PBEsol run on tetragonal SnRh2Ir in #139 finished: calculated E_gap = 0.00 eV
RPBE run on orthorhombic Al2Zn in #71, Ge-on-Al substitution (Ge(Al)), 1 out of 18 (remark: doubtful: it includes the strain energy of another functional's geometry) finished: substitution energy = 0.37 eV
PBEsol run on orthorhombic WTaHf3C5 in #44 finished: cell volume per atom = 11.5 A^3/atom
SCAN run on β-mercuric sulfide finished: cell volume per atom = 25.8 A^3/atom [experimental value: volume = 25.05 Å³/atom (diffraction)]
PBE run on B2 FeCo in #221 finished: lattice constant a = 2.845 angstrom, crystal density = 8.275 g/cm3, mean nearest-neighbour (NN) spacing = 2.464 angstrom, minimum interatomic distance = 2.464 angstrom [experimental value: a = 2.855 Å (CsCl type (B2)), density = 8.23 g/cm³ (wairauite, calculated from X-ray cell)]
LDA run on Cu3Au-type Ni3Pt, (111) surface, 8.3 Å thick finished: WF = 5.36 eV
PBE run on NaBi in P4/mmm, Zr substituting for Na, 1 in 16 finished: lattice constant a = 3.506 angstrom, c-axis length = 4.758 angstrom, doped-site bond distance d_avg, averaged over the 12 nearest neighbours = 3.366 angstrom, volume change per atom = 0.618 %
PBEsol run on Sc2GaN3 in I4/mmm finished: calculated largest spacing between adjacent energy levels near the Fermi level = 0.320 eV, calculated energy separation between the highest filled and lowest empty states = 0.320 eV